Computed values

InCrBF6 [P1], spins parallel; revPBE0; maximum site-projected spin moment: 3.682 Bohr magnetons
Fe-langasite Ba₃Fe₃Si₂TaO₁₄, uud state; SOGGA; maximum site-projected spin moment: 3.881 Bohr magnetons; ΔE vs. the FM-start solution: -56.62 meV per Fe atom
SrB₂MnO₆ [#148], uud state; vdW-DF2; maximum site-projected spin moment: 2.698 Bohr magnetons; relative total energy (ferromagnetic start = 0): 2.985 meV per Mn atom
beta-MnO₂ [#136], (001)-plane biaxial strain: +1.5%; TASK; maximum site-projected spin moment: 2.969 Bohr magnetons; vs experiment: unstrained MnO2 (rutile, P42/mnm): ordered moment = 2.34 μB (for Mn, neutron scattering)
CaMnSb₂ [#129]; AM05+U+SOC; maximum site-projected spin moment: 4.404 Bohr magnetons; largest absolute orbital contribution to an atom's magnetic moment: 0.019 Bohr magnetons
Cs₂LiCrH₆ [#164]; CAM-B3LYP; maximum site-projected spin moment: 2.963 Bohr magnetons
SrMn7O12 [Im-3], -3% biaxial strain in the (001) plane, other dimensions held; r2SCAN; maximum site-projected spin moment: 3.858 Bohr magnetons; energy difference ΔE with respect to the unstrained lattice: 31.09 meV/atom; average in-plane normal stress (+ tensile, − compressive): -16.84 GPa
Hf₄CrN₄ [#87]; HSE06; maximum site-projected spin moment: 2.726 Bohr magnetons
ilmenite-type NiTiO₃; PBEsol+U; maximum site-projected spin moment: 1.753 Bohr magnetons; vs experiment: ordered moment = 2.25 μB (powder, for Ni, neutron diffraction)
Ni2CoSn [F-43m]; HISS; maximum site-projected spin moment: 1.966 Bohr magnetons
BaCaMnCoO₅ [#139], [001] axis strained uniaxially by +1%; HSE06; maximum site-projected spin moment: 3.492 Bohr magnetons
Ru₆CoNi₃ [#99], (001)-plane biaxial strain: -3.6%; vdW-DF-cx (remark: doubtful); maximum site-projected spin moment: 0.621 Bohr magnetons
CaCu3O4 [Cmmm], -1.5% uniaxial strain along [010], other dimensions held; r2SCAN; maximum site-projected spin moment: 0.570 Bohr magnetons; energy difference ΔE with respect to the unstrained lattice: 3.357 meV/atom; σ (uniaxial, tension positive): -6.037 GPa
PbCoS₂ [#129], ferromagnetically ordered; PBEsol (remark: doubtful); maximum site-projected spin moment: 0.133 Bohr magnetons
BaOsF₆ [#166], 10 GPa; PBEsol+SOC; maximum site-projected spin moment: 1.076 Bohr magnetons; largest absolute orbital contribution to an atom's magnetic moment: 0.408 Bohr magnetons
wurtzstannite Cu₂MnGeSe₄; HSE06; maximum site-projected spin moment: 4.468 Bohr magnetons
NiVO₄ [#74], (001)-plane biaxial strain: -1.2%; HSE06; maximum site-projected spin moment: 0.898 Bohr magnetons
Cs₂FeBrF₆ [#139], ferromagnetic (101) sheets with alternating magnetization; LDA+U; maximum site-projected spin moment: 4.225 Bohr magnetons; ΔE relative to the FM-initialized calculation: -287.1 meV per Fe atom
C6H16CoN10O8 [P-1], +2.4% biaxial strain in the (001) plane; HSE06+D3; maximum site-projected spin moment: 2.758 Bohr magnetons
InCr₅S₈ [#12]; PBEsol; maximum site-projected spin moment: 2.836 Bohr magnetons
Sr₂LaRuO₆ [#123]; MVS; maximum site-projected spin moment: 2.286 Bohr magnetons
AuFeClBr3 [P1]; HSE06+D3; maximum site-projected spin moment: 3.949 Bohr magnetons
Ag₂ReCl₆ [#225]; PBEsol; maximum site-projected spin moment: 2.233 Bohr magnetons
Cs₂MnF₆ [#164], (0001)-plane biaxial strain: +1%; PBEsol; maximum site-projected spin moment: 2.698 Bohr magnetons; magnetocrystalline anisotropy K per atom (K > 0 for an easy axis): 0.009 meV/atom; magnetocrystalline anisotropy energy density (positive for an easy axis): 0.078 MJ/m³; orbital contribution to the magnetic moment of the most magnetic element: -0.025 Bohr magnetons; energy difference ΔE with respect to the unstrained lattice: 0.253 meV/atom; average in-plane normal stress (+ tensile, − compressive): 0.545 GPa